Computed values

* AgScCs$_2$Cl$_6$ (No. 123), ordered, space group P4/mmm, 67% unlike pairs: vdW-DF-C09 volume 27 Å³ per atom
* epsilon-SnAg$_3$, +1.5% (010) biaxial strain: PBE volume 20 Å³ per atom; vs lab value: unstrained SnAg3 (Pmmn): volume = 18.49 Å³/atom (diffraction)